DFT results

Compound, Symmetry, System, experiment, Functional, Remark, Calculated band gap Eg [eV]
GaBNP, P-6m2, +0.8% uniaxial strain along [11-20], -, HSE06@PBE, -, 0.63
CoNiCu, Cm, -, -, DFT-r2SCAN, -, 0.00
Cs2LiInCl6, P4/mmm, +3.6% uniaxial strain along [110], -, HSE06@PBE, -, 2.25
SnSi3, Pmma, +4.5% uniaxial strain along [010], -, DFT-PBE, -, 0.00
ordered Mg0.6Cd0.2Hg0.2S0.2Se0.8, Pm, +1.2% biaxial strain in the (001) plane, -, HSE06@PBE, -, 1.53
Hf3AuZn2, P-3m1, "+3% uniaxial strain along [0001], other dimensions held", -, DFT-PBEsol, -, 0.00
Ti2NbMoN4, P3m1, -, -, WC, -, 0.00
InVSe4, Pmn21, -1.6% biaxial strain in the (001) plane, -, DFT (LDA), -, 0.00
GaP, P63/mmc, -, GaP (F-43m): band gap = 2.3 eV (p-type), DFT-HSE06, -, 1.24
InAlN2, I-42d, -, "Al0.5In0.5N (alloy, wurtzite, P63mc): optical gap = 2.56 eV (film, sputtered on sapphire, degenerate n-type 10^20-10^21 cm-3, Burstein-Moss shifted)", HSE06@PBE, -, 2.50
TiSnF8, -, "two-dimensional (2D) nanosheet, -2% biaxial strain in its plane", -, HSEsol, -, 6.05
InP (indium(III) phosphide), P63/mmc, -, "InP (phase not stated): band gap = 1.35 eV (direct, unstrained)", HSE06+D3(BJ), -, 0.00
HfGeO4 (hafnium germanate), I41md, on the lattice of HfSnO4, -, DFT-HSE06, -, 2.56
reidite (zirconium orthosilicate), -, "+1% biaxial strain in the (001) plane, other dimensions held", unstrained ZrSiO4 (I41/amd): band gap = 7.1 eV (estimate from synchrotron-excited luminescence spectra), HSE06@PBE, -, 6.20
Ga2PAs, Cm, -, "GaP0.5As0.5 (alloy, F-43m): band gap = 2.05 eV", GW (G0W0 from PBE), -, 1.63
WSe2 (tungsten diselenide), -, "two-dimensional (2D) nanosheet, on the lattice of WS2", -, HSE03, -, 1.82
Cd5Ga3, Pmmm, -, -, DFT-PBE, -, 0.00
WRu4Ir, Amm2, -1.2% uniaxial strain along [100], -, DFT-PBEsol, -, 0.00
Ga3AlN4, R-3m, -, "Al0.25Ga0.75N (alloy): optical gap = 4.2 eV (film, nanostructure, 10 K, approximate absorption edge, waveguide layer in GaN quantum dot heterostructure, photoluminescence excitation)", DFT-PBE, -, 1.13
rorisite (CaFCl), P4/nmm, at 5 GPa, -, HSE06@PBE, -, 7.18
ordered Sn0.25Ge0.75Se, Pm, +3.38% shear strain between [010] and [001], -, HSE06@PBE, -, 1.07
ordered Ba0.5Sr0.5TiO3, Fm-3m, -, "Ba0.5Sr0.5TiO3 (alloy, Pm-3m): optical gap = 3.96 eV (film)", RPBE, -, 1.90
CdSeO4 (cadmium selenate), Cmcm, on the lattice of MgSeO4, -, PBE+U, -, 1.75
CuScS2, Pmn21, -, CuScS2 (P3m1): band gap = 1.8 eV (optical absorption), AM05, -, 0.39
HfWTi2O8, Cm, +3% uniaxial strain along [010], -, DFT-r2SCAN, -, 0.00
Al3PAs2, P3m1, -, -, DFT-HSE06, -, 2.14
BiSbSe3, C2/m, -, -, DFT-HSE06, "doubtful: the step to a band edge, which was taken from another method's bands, may not hold here", 0.52
SnSe2 (tin(IV) selenide), -, "two-dimensional (2D) nanosheet, +3% biaxial strain in its plane", -, DFT-PBEsol, -, 0.87
WN, P-62m, -, -, DFT-PBEsol, -, 0.00
scheelite-type yttrium arsenate, I41/a, -, -, DFT-HSE06, -, 5.80
MnFePtNi5, P4/mmm, -, -, DFT (LDA), -, 0.00
NdAuCd, P63/mmc, -, -, DFT-PBEsol, -, 0.00